Computed values

DFT (r2SCAN) gives Rb2ScSi4O10F (space group P21/m) a cell volume per atom of 15 A^3/atom. As measured, it has a volume of 14.59 Å³/atom (298 K, diffraction).

r2SCAN+rVV10 predicts that BaAgBi (space group P63/mmc) has a cell volume per atom of 33 A^3/atom. As measured, BaAgBi (P63/mmc) has a volume of 32.39 Å³/atom (diffraction).

DFT (r2SCAN) predicts that ordered Ba0.5Sr0.5InSn (space group P63/mmc) has a cell volume per atom of 33 A^3/atom.

r2SCAN+rVV10 gives C13H13NO (space group P-1) a cell volume per atom of 9 A^3/atom.

DFT (r2SCAN) predicts that RbSbB2O6 (space group Pmn21) has a cell volume per atom of 13 A^3/atom. Measurements on RbSbB2O6 (Cc) find a volume of 12.67 Å³/atom (293 K, diffraction).

DFT (r2SCAN) predicts that Sc3P2Te (space group P-3m1) has a cell volume per atom of 21 A^3/atom.

r2SCAN+U gives Na2CePuBr8 (space group P2/m) a cell volume per atom of 35 A^3/atom.

r2SCAN+rVV10 predicts that FrTlCl2 (space group R-3m) has a cell volume per atom of 38 A^3/atom.

DFT (r2SCAN) gives Sr2InSn6 (space group Immm) a cell volume per atom of 31 A^3/atom.

DFT (r2SCAN) predicts that Y3AuZn2 (space group P4/mmm) has a cell volume per atom of 23 A^3/atom.

r2SCAN+rVV10 predicts that Tl2CeBiS4 (space group P2/m) has a cell volume per atom of 27 A^3/atom.

DFT (r2SCAN) gives Ca4Si3O9(OH)2 (space group Ama2) a cell volume per atom of 12 A^3/atom. Experiment gives it a volume of 12.09 Å³/atom (296 K, diffraction).

DFT (r2SCAN) predicts that Nb2WCr (space group P4/mmm) has a cell volume per atom of 16 A^3/atom.

r2SCAN+rVV10 gives C16H12ClFO2S (space group P-1) a cell volume per atom of 10 A^3/atom.

DFT (r2SCAN) predicts that LiBaNpN3 (space group Cmcm) has a cell volume per atom of 15 A^3/atom.

DFT (r2SCAN) gives pyrochlore iridate Pr2Ir2O7 a cell volume per atom of 13 A^3/atom.

DFT (r2SCAN) predicts that niobium oxynitride (NbON) (space group P1) has a cell volume per atom of 11 A^3/atom. In the lab, NbON (P21/c) shows a volume of 10.65 Å³/atom (diffraction).

DFT (r2SCAN) predicts that Ni6SiB2 (space group Immm) has a cell volume per atom of 9 A^3/atom.

r2SCAN+rVV10 gives V2WSe2S4 (space group P3m1) a cell volume per atom of 19 A^3/atom.

r2SCAN+rVV10 predicts that Cs3Na2SnP3 (space group Cmce) has a cell volume per atom of 31 A^3/atom.

r2SCAN+rVV10 gives Bi3GaSe6 (space group Cmc21) a cell volume per atom of 28 A^3/atom.

DFT (r2SCAN) predicts that Mg3PuZr2N6 (space group C2/m) has a cell volume per atom of 12 A^3/atom.

DFT (r2SCAN) predicts that Zr2Au (space group C2/m) has a cell volume per atom of 21 A^3/atom. In the lab, Zr2Au (I4/mmm) shows a volume of 20.52 Å³/atom (diffraction).

DFT (r2SCAN) predicts that NbW2Mo8 (space group C2/m) has a cell volume per atom of 16 A^3/atom.

DFT (r2SCAN) predicts that Zr6CoSi2 (space group P-62m) has a cell volume per atom of 19 A^3/atom.

r2SCAN+rVV10 gives CeY2S5 (space group Cmcm) a cell volume per atom of 29 A^3/atom.

DFT (r2SCAN) predicts that FeNi9Pt2 (space group P4/mmm) has a cell volume per atom of 12 A^3/atom.

r2SCAN+rVV10 predicts that C12H15Cl3 (space group P-1) has a cell volume per atom of 10 A^3/atom.

DFT (r2SCAN) predicts that Mg3Ag4Ga (space group Immm) has a cell volume per atom of 18 A^3/atom.

DFT (r2SCAN) predicts that Mg2Pd7Sb2 (space group Imm2) has a cell volume per atom of 17 A^3/atom.

r2SCAN+rVV10 gives K3La2YSe6 (space group C2/m) a cell volume per atom of 31 A^3/atom.

DFT (r2SCAN) gives SrGdF5 (space group C2/c) a cell volume per atom of 14 A^3/atom.